DFT results

formula, symmetry, system, functional, cell volume per atom [Å^3/atom], measured
Hf6CN5, C2/m, -, GGA-PBEsol, 11, -
SnGeC4, "P3m1, no. 156", -, r²SCAN, 11, -
In2Ga4TeS3Se2, "Cm, no. 8", -, r2SCAN+D3(BJ), 26, -
Pb2ZrO4, "I4/mmm, no. 139", -, r²SCAN, 16, -
HfRu2Cu, "P4/mmm, no. 123", at 8 GPa, GGA-PBEsol, 14, -
Zn2InAs2, "I4/mmm, no. 139", -, r2SCAN-L, 22, -
MgHgZn2TeSe3, "Cm, no. 8", +1.5% biaxial strain in the (001) plane, PET-OMat-S (machine-learned potential), 28, -
BaGa2GeO6, R-3, R-3 order with 33% unlike pairs, GGA-PBEsol, 14, -
Ti3Sb, "Cmcm, no. 63", -, LDA, 17, Ti3Sb (Pm-3n): volume = 17.76 Å³/atom (diffraction)
In5Ga2PSb6, "R3m, no. 160", -, GGA-PBEsol, 32, -
ScAlTe3, Cmc21, -, rev-vdW-DF2, 31, -
Y4FeRuCo2, Pm, +0.75% biaxial strain in the (010) plane, GGA-PBEsol, 20, -
1T-palladium diselenide, -, +2.4% uniaxial strain along [0001], HSE, 21, unstrained PdSe2 (Pbca): volume = 21.20 Å³/atom (diffraction)
rutile-type tungsten dioxide, -, -1% biaxial strain in the (100) plane, OFR2, 11, unstrained WO2 (P21/c): volume = 11.09 Å³/atom (diffraction)
NaTaI6, C2/m, -1% biaxial strain in the (010) plane, PET-MAD-S 1.6+D3(BJ) (machine-learned potential), 37, -
Sn4SSe3, "C2/m, no. 12", -1.6% uniaxial strain along [001], MS0, 26, -